First-principles data

Task: estimate the HSE06@PBE result for Ba2LaNbO6 (C2/m).
Answer: calculated smallest direct gap 5.071 eV

Q: What does PET-MAD-S 1.6 (machine-learned potential) give for tetragonal InBP2 (P-4m2, tetragonal)?
A: The softest optical mode frequency at q = 0 (negative if unstable) is 142.6 1/cm.

Q: What does SCAN give for cubic PtMg2 (Fm-3m, cubic)?
A: The atomic volume is 20 Å³ per atom.

Q: What does DFT-LDA give for tetragonal tungsten triselenide (P4/mbm, tetragonal)?
A: The atomic volume is 32 Å³ per atom.

Q: What does rev-vdW-DF2 give for PbO (Pmn21) (on the lattice of SnO)?
A: The average nearest-neighbor distance is 2.253 Å.

Q: What does MACE-MPA-0 (machine-learned potential) give for rhombohedral Pb2ZrNbO6 (R3m, rhombohedral) (remark: without LO-TO splitting)?
A: The highest optical phonon frequency at Γ is 628 1/cm.

Q: What does TPSS give for cubic TiFe (Pm-3m, cubic)?
A: The atomic volume is 13 Å³ per atom.
As measured, TiFe (Pm-3m) has a volume of 13.18 Å³/atom (diffraction).

Q: What does DFT (PBE) give for a freestanding sheet of GeBiSbTe4 (uniaxially strained in-plane by +1%, normal to a shortest lattice vector)?
A: The lateral strain ε_lat (in-plane) is -0.185 %.

Q: What does MACE-MPA-0+D3(BJ) (machine-learned potential) give for tetragonal Sr2ZrPbO6 (P4/mmm, tetragonal) (lattice parameters set to Ba2ZrPbO6 values)?
A: The softest optical mode frequency at q = 0 (negative if unstable) is -172.0 1/cm.

Task: estimate the B3LYP result for GaN (P63/mmc) (on the lattice of AlN).
Answer: calculated smallest direct gap 3.960 eV
Measurements on unstrained GaN (hexagonal, P63mc) find a band gap of 3.45 eV.

Task: estimate the DFT-LDA result for orthorhombic LaNiIn2 (Cmmm, orthorhombic) (sheared by +2.25% between the [001] and [100] axes).
Answer: DOS within ~0.2 eV of E_F 0.705 states/eV per atom

Task: estimate the MACE-MPA-0 (machine-learned potential) result for CuAgBrI (R3m).
Answer: elastic stiffness coefficient c44 6.69 GPa, Poisson's ratio ν_H in the Hill approximation 0.389, longitudinal wave speed c_L in a polycrystal 2.907 km/s, v_t (polycrystal) 1.237 km/s and θ_D from elastic constants 134.6 K

Task: estimate the HSE06@PBE result for K4CdP2 (R-3m).
Answer: calculated smallest direct gap 1.616 eV

Q: What does DFT (PBE) give for Sr2In2AlPb (P3m1) (+1.2% uniaxial strain along [1-100]) (remark: doubtful)?
A: The c is 8.497 Å.

Q: What does AM05 give for cubic CeOSe (F-43m, cubic)?
A: The calculated smallest direct gap is 1.075 eV.

Q: What does HSE06@PBE give for BaAl2HfO6 (P4/mmm) (at 5 GPa)?
A: The calculated VBM–CBM gap is 3.8 eV.

Q: What does DFT (PBEsol) give for trigonal In2GaP3 (P3m1, trigonal) (lattice parameters set to In2AlP3 values)?
A: The average nearest-neighbor distance is 2.448 Å and the mean bond length between the Ga site and its 4 nearest neighbours is 2.423 Å.

Task: estimate the MACE-MPA-0 (machine-learned potential) result for hexagonal Ga3V3N8 (P-6, hexagonal).
Answer: atomic volume 13 Å³ per atom

Q: What does DFT (PBEsol) give for monoclinic Ni4B3 (C2/c, monoclinic)?
A: The mean first-shell distance at the Ni site is 2.079 Å.

Q: What does PET-OMAD-S (machine-learned potential) give for rhombohedral Mg2Zn3O5 (R-3m, rhombohedral) (-1% uniaxial strain parallel to [11-20])?
A: The strain-induced change in total energy is 0.765 meV atom⁻¹ and the uniaxial normal stress (compression negative) is -2.581 GPa.

Task: estimate the DFT (PBE) result for tetragonal CoNiAl2 (P4/mmm, tetragonal) (lattice parameters set to CoPtAl2 values).
Answer: magnetic moment per atom 0.2 μ_B/atom

Q: What does DFT (PBEsol) give for Ru3Co (Pmm2)?
A: The magnetic moment per atom is 0.1 μ_B/atom.

Task: estimate the DFT (PBEsol) result for monoclinic GeSi2N4 (Pm, monoclinic) (+0.5% biaxial strain parallel to (100)).
Answer: calculated VBM–CBM gap 3.5 eV

Task: estimate the r2SCAN meta-GGA result for tetragonal Ga2AsBi (P-4m2, tetragonal) (at p = 2 GPa).
Answer: atomic volume 22 Å³ per atom